Calculated properties

Within PBEsol, NiAs-type CuSn (space group P63/mmc) is found to have a D(E) averaged from about 0.2 eV below to about 0.2 eV above E_F of 0.313 states/eV per atom and an average Fermi velocity of 11.34 10⁵ m/s. Within r2SCAN, Sn4Si (space group R-3m, #166) is found to have a polycrystalline shear modulus in the Voigt-Reuss-Hill approximation of 28.28 GPa, a VRH Young's modulus of 71.08 GPa, an elastic tensor component C11 of 88.34 GPa, an elastic tensor component C12 of 31.56 GPa, an elastic tensor component C13 of 24.68 GPa and an elastic tensor component C33 of 99.60 GPa. Al5PAs2Sb2 (space group Cm, #8) was studied in PBE+D3(BJ), where its direction-averaged hole mass m_h (harmonic mean) equals 0.329 mₑ. Within rev-vdW-DF2, MnBr2 (space group C2/m, #12) (sheared by +3% between the [010] and [001] axes) is found to have a computed band-gap energy of 1.49 eV. Measurements on MnBr2 (P-3m1) find a band gap of 4.4 eV (film, 1 layer, 1.7 K, scanning tunnelling spectroscopy).